Calculated properties

AgNiAl2 in P-6m2 by LDA (remark: doubtful) => D(E) averaged from about 0.2 eV below to about 0.2 eV above EF 0.338 states/eV per atom
LuBa2Cu3O6 in P4/mmm, No. 123, +1.6% [001] uniaxial strain by SCAN (remark: doubtful) => D(E) averaged from about 0.4 eV below to about 0.4 eV above EF 0.226 states/eV per atom
orthorhombic La2Ti2O7 in Cmc21, No. 36, +3% biaxial strain in (001), no Poisson relaxation by r²SCAN (remark: doubtful) => hole eff. mass (directional harmonic avg.) 3.716 m_e
B11 TiAg in P4/nmm, No. 129, -0.75% [100] uniaxial strain by EAM (force field) (remark: without LO-TO splitting) => ω_max(Γ) 258 cm-1
LiBS2 in I-42d, No. 122 by PET-OMat-S+D3(BJ) (machine-learned potential) (remark: without LO-TO splitting) => ω_max(Γ) 697 cm-1
Sb4S3SeTe2, 2D form, uniaxially strained by +4% along a shortest lattice vector, transverse dimensions unchanged by PW91 => computed minimum direct band gap 0.903 eV
GaBNSb in Pmm2, No. 25 by PBE => D(E) averaged from about 0.2 eV below to about 0.2 eV above EF 0.184 states/eV per atom, average band velocity magnitude at EF 8.235 10⁵ m/s
B20 CrSi, +1% [111] uniaxial strain by PBEsol => D(E) averaged from about 0.2 eV below to about 0.2 eV above EF 1.061 states/eV per atom, E_strain 1.161 meV atom⁻¹, uniaxial stress σ (positive in tension) 3.248 GPa
W5Mo in Cmmm by PW91 => D(E) averaged from about 0.2 eV below to about 0.2 eV above EF 0.518 states/eV per atom
CdZn2S3 in P3m1, No. 156 by SevenNet-l3i5 (machine-learned potential) => cell volume per atom 22.1 Å^3/atom
CuNi2O3 in I4/mmm, No. 139 by PBE => cell volume per atom 9.4 Å^3/atom
Zn3SeTe2 in P-3m1, No. 164 by PBEsol => ΔHf -0.23 eV atom⁻¹
NaAgCl2 in P-3m1, -2.25% biaxial strain in the (0001) plane, other dimensions held by PBEsol => E_strain 6.510 meV atom⁻¹, direction-averaged in-plane stress σip (positive for tension) -2.072 GPa
In2S3 in Imm2, No. 44 by LDA => cell volume per atom 24.4 Å^3/atom [measured: In2S3 (R-3c): volume = 21.83 Å³/atom (diffraction)]
MnFePtNi in Pmmm, No. 47 by PBEsol (remark: not the ground state) => cell volume per atom 12.1 Å^3/atom
Bi4PO4Br in C2/m, No. 12 by PBE => average nearest-neighbor distance at the 4-coordinate Br site 3.319 Å